When ScAl5N6 (P3m1) is calculated with PET-OMat-S (machine-learned potential) (remark: without LO-TO splitting), the highest zone-center phonon frequency is 822 cm⁻¹.

In experiments on AlN (F-43m), the highest zone-centre phonon is 646 cm⁻¹ (film, infrared spectroscopic ellipsometry). We ran PBE+D4 on AlN (F-43m) (-0.75% uniaxial strain along [111]) (remark: without LO-TO splitting) and found that its highest zone-center phonon frequency is 667 cm⁻¹.